Computed values

r2SCAN meta-GGA predicts that the Mg-Ag-Al compound Mg2AgAl3 (space group P63/mmc, no. 194) has an Ag 4d projected DOS at the Fermi level (states/eV per Ag atom) of 0.079 and an Al 3p projected DOS at the Fermi level (states/eV per Al atom) of 0.29.

r2SCAN+rVV10 gives CsGaGeSe3 (space group Cmcm) a splitting of the top two valence bands of 0.80 eV.

r2SCAN+U shifted to the HSE06 gap predicts that Ag5Mn2F12 (space group C2/m) has a long-wavelength index of refraction of 1.90, an electronic contribution to the dielectric constant of 3.60, an index of refraction at 589 nm of 2.98, an optical anisotropy Δn in the long-wavelength limit of 0.309, a refractive-index anisotropy at 589 nm of 1.487 and a photon energy hν at the 1 per micron onset of direct absorption of 2.06 eV.

r2SCAN meta-GGA predicts that the Hf-Fe-Ga compound Hf6FeGa2 (space group P-62m, no. 189) has an E_form of -0.32 eV per atom.

r2SCAN meta-GGA gives the Cu-Au-Ga compound Cu2AuGa (space group P4/mmm, no. 123) a Cu 3d projected DOS at the Fermi level (states/eV per Cu atom) of 0.10, an Au 5d projected DOS at the Fermi level (states/eV per Au atom) of 0.095, a Ga 4s projected DOS at the Fermi level (states/eV per Ga atom) of 0.078 and a Ga 4p projected DOS at the Fermi level (states/eV per Ga atom) of 0.47.

r2SCAN+U+rVV10 predicts that Cs3Mo2Cl9 (cesium molybdenum chloride) (space group P63/mmc, no. 194) has a separation of the two highest valence bands in the VBM spin channel of 0.00 eV.

r2SCAN meta-GGA gives Mg2MnN2 (magnesium manganese nitride) (space group C2/m, no. 12) a manganese 3d occupation number per atom of 5.3, a centre of gravity of the occupied Mn 3d states with respect to the top of the valence band of -3.00 eV, a nitrogen 2p occupation number per atom of 4.8 and a centre of gravity of the occupied N 2p states with respect to the top of the valence band of -3.39 eV.

r2SCAN meta-GGA gives PbTiO3 (lead titanium oxide) (space group R-3c, no. 167) an average volume per atom of 12.2 Å³/atom. In experiments on PbTiO3 (P4mm), the volume is 12.68 Å³/atom (298 K, diffraction).

HSE06 hybrid DFT predicts that Cu2V3(P5TeO20)(PO4) (space group P1) has a max. abs. magnetic moment per V atom (within atomic spheres) of 1.54 Bohr magnetons and a max. abs. magnetic moment per Cu atom (within atomic spheres) of 0.79 Bohr magnetons.

r2SCAN+rVV10 predicts that In2GaBr3 (indium gallium bromide) (space group Immm, no. 71) has a DOS effective mass md* of the conduction band of 0.46 m₀, an effective conduction band density of states (300 K) of 7.8e+18 cm^-3, a gap to the next-higher conduction band of 1.16 eV, a mh of 0.31 m₀, a DOS effective mass m*_DOS (holes) of 0.52 m₀ and a hole effective density of states (Nv) at 300 K of 9.3e+18 cm^-3.

HSE06 hybrid DFT predicts that CsBeScSe3 (space group Cmcm) has a calculated direct band gap of 2.59 eV and a calculated energy gap including spin-orbit interaction of 2.44 eV.

r2SCAN meta-GGA predicts that BiSc6S4 (bismuth scandium sulfide) (space group Cmcm, no. 63) has a free-carrier plasma energy without interband screening of 2.50 eV, a lowest unscreened intraband plasma energy over electric-field directions of 1.91 eV, a position of the lowest plasmon resonance of 18.42 eV, a plasmonic FOM (−Re ε/Im ε) at 633 nm of 0.80, an αs (opaque sample) of 43 % and a visible light transmission (VLT) through a 10 nm film of 50 %.

r2SCAN meta-GGA predicts that La2AuAl6Ge4 (lanthanum gold aluminum germanide) (space group R-3m, no. 166) has a plasma energy of 3.53 eV, an rms Fermi velocity ⟨v_F²⟩^(1/2) of 6.31 ×10⁵ m/s, a product of electrical resistivity ρ and carrier mean free path λ of 25.9 ×10⁻¹⁶ Ω m², a minimum plasma energy ħω_p of 1.46 eV, a largest principal plasma frequency of 4.20 eV and a resistivity–mean free path product along the best axis of 18.4 ×10⁻¹⁶ Ω m².

r2SCAN meta-GGA gives the V-Rh-Pd-Zn compound VRhPdZn (space group P4mm, no. 99) a zinc 3d occupation number per atom of 10 and an occupied Zn 3d band centre relative to EF of -7.30 eV.

r2SCAN meta-GGA predicts that NaMn5S8 (sodium manganese sulfide) (space group P1, no. 1) has a 45 component of the elastic stiffness tensor in Voigt notation of 0.7 GPa, a 46 component of the elastic stiffness tensor in Voigt notation of 0.5 GPa and a 56 component of the elastic stiffness tensor in Voigt notation of 1.9 GPa.

r2SCAN meta-GGA gives YHfSi (space group P4/nmm) an Y magnetic moment of -0.08 Bohr magnetons and a Hf magnetic moment of 0.15 Bohr magnetons.

r2SCAN+rVV10 gives C9H8O4S (space group P-1, no. 2) a 44 component of the elastic stiffness tensor in Voigt notation of 10.1 GPa, a 55 component of the elastic stiffness tensor in Voigt notation of 12.6 GPa, a 66 component of the elastic stiffness tensor in Voigt notation of 8.0 GPa, a 14 component of the elastic stiffness tensor in Voigt notation of 1.9 GPa, a 15 component of the elastic stiffness tensor in Voigt notation of 7.0 GPa and a 16 component of the elastic stiffness tensor in Voigt notation of 3.6 GPa.

r2SCAN meta-GGA gives TiMnSi (space group P-62m) a plasma energy of 2.18 eV, an rms Fermi velocity ⟨v_F²⟩^(1/2) of 2.42 ×10⁵ m/s, a product of electrical resistivity ρ and carrier mean free path λ of 28.9 ×10⁻¹⁶ Ω m², a minimum plasma energy ħω_p of 1.47 eV, a largest principal plasma frequency of 3.15 eV and a resistivity–mean free path product along the best axis of 15.1 ×10⁻¹⁶ Ω m².

r2SCAN+rVV10 predicts that Li3Pm2DyTe6 (space group C2/m) has a nearest-neighbour bond length d(Li–Te) of 3.03 Å, a nearest-neighbour bond length d(Dy–Te) of 3.07 Å and a nearest-neighbour bond length d(Pm–Te) of 3.13 Å.

r2SCAN meta-GGA gives Ta4Rh5Zn (space group P4/mmm) an absorptive part of the interband relative permittivity at 0.5 eV of 61, an absorptive part of the interband relative permittivity at 0.75 eV of 31, an absorptive part of the interband relative permittivity at 1 eV of 21, an absorptive part of the interband relative permittivity at 1.25 eV of 17, an absorptive part of the interband relative permittivity at 1.5 eV of 18 and an absorptive part of the interband relative permittivity at 2 eV of 26.

r2SCAN+rVV10 predicts that KTl2Sn2Br7 (potassium thallium tin bromide) (space group Imm2, no. 44) has an average Bader volume of K of 24.2 Å^3, an average Bader volume of Tl of 32.8 Å^3, an average Bader volume of Sn of 23.5 Å^3 and an average Bader volume of Br of 40.6 Å^3.

r2SCAN meta-GGA gives Zn2GeSiAs4 (space group I-4, no. 82) a basal-plane hole effective mass of 0.38 m₀ and a hole mass parallel to the c-axis of 0.32 m₀.

HSE06 hybrid DFT gives Ba2PrNbO6 (space group P21/c) (remark: 4f levels left out) a calculated direct band gap of 4.59 eV.

r2SCAN+rVV10 gives Ba2Ca2BiSbN (space group I4mm, no. 107) a Vzz(N) of 0.98 ×10²¹ V/m², a N quadrupolar asymmetry parameter ηQ of 0.00, a magnitude of e²qQ/h at the N site of 0.486 MHz and a maximum nitrogen nuclear quadrupole resonance (NQR) frequency of 0.364 MHz.

r2SCAN meta-GGA gives the Ni-Cu compound NiCu5 (space group Amm2, no. 38) an average volume per atom of 11.2 Å³/atom.

r2SCAN meta-GGA gives Zr4CN3 (space group R-3m, no. 166) a 11 component of the elastic stiffness tensor in Voigt notation of 467 GPa, a 12 component of the elastic stiffness tensor in Voigt notation of 141 GPa, a 13 component of the elastic stiffness tensor in Voigt notation of 155 GPa, a 33 component of the elastic stiffness tensor in Voigt notation of 445 GPa, a 44 component of the elastic stiffness tensor in Voigt notation of 183 GPa and a 14 component of the elastic stiffness tensor in Voigt notation of -26.3 GPa.

r2SCAN meta-GGA gives La2PtSi (lanthanum platinum silicide) (space group P21/m, no. 11) a Vzz(Si) of -1.72 ×10²¹ V/m² and a Si quadrupolar asymmetry parameter ηQ of 0.91.

r2SCAN meta-GGA gives the Ca-Rh-Ga compound CaRhGa (space group P4/nmm, no. 129) a rhodium 4d occupation number per atom of 8.5, an occupied Rh 4d band centre relative to EF of -2.53 eV, a gallium 4s occupation number per atom of 1.4, an occupied Ga 4s band centre relative to EF of -6.52 eV, a gallium 4p occupation number per atom of 2.5 and an occupied Ga 4p band centre relative to EF of -2.45 eV.

r2SCAN meta-GGA predicts that BaNb10SiO19 (space group P63, no. 173) has a 11 component of the elastic stiffness tensor in Voigt notation of 325 GPa, a 12 component of the elastic stiffness tensor in Voigt notation of 113 GPa, a 13 component of the elastic stiffness tensor in Voigt notation of 122 GPa, a 33 component of the elastic stiffness tensor in Voigt notation of 265 GPa and a 44 component of the elastic stiffness tensor in Voigt notation of 122 GPa.

r2SCAN meta-GGA predicts that the Cu-Ag-Zn compound Cu2AgZn6 (space group C2/m, no. 12) has an absorptive part of the interband relative permittivity at 0.5 eV of 86, an absorptive part of the interband relative permittivity at 0.75 eV of 55, an absorptive part of the interband relative permittivity at 1 eV of 36, an absorptive part of the interband relative permittivity at 1.25 eV of 20, an absorptive part of the interband relative permittivity at 1.5 eV of 16 and an absorptive part of the interband relative permittivity at 2 eV of 25.

r2SCAN meta-GGA gives the Mo-Pt-Cu compound MoPt2Cu (space group Pmmm, no. 47) a plasma energy of 5.09 eV, an rms Fermi velocity ⟨v_F²⟩^(1/2) of 5.05 ×10⁵ m/s, a product of electrical resistivity ρ and carrier mean free path λ of 10.7 ×10⁻¹⁶ Ω m², a minimum plasma energy ħω_p of 3.82 eV, a largest principal plasma frequency of 6.85 eV and a resistivity–mean free path product along the best axis of 6.33 ×10⁻¹⁶ Ω m².

r2SCAN meta-GGA gives FePd6Pt2 (space group P42/mnm) a total magnetic moment per atom of 0.71 Bohr magnetons per atom.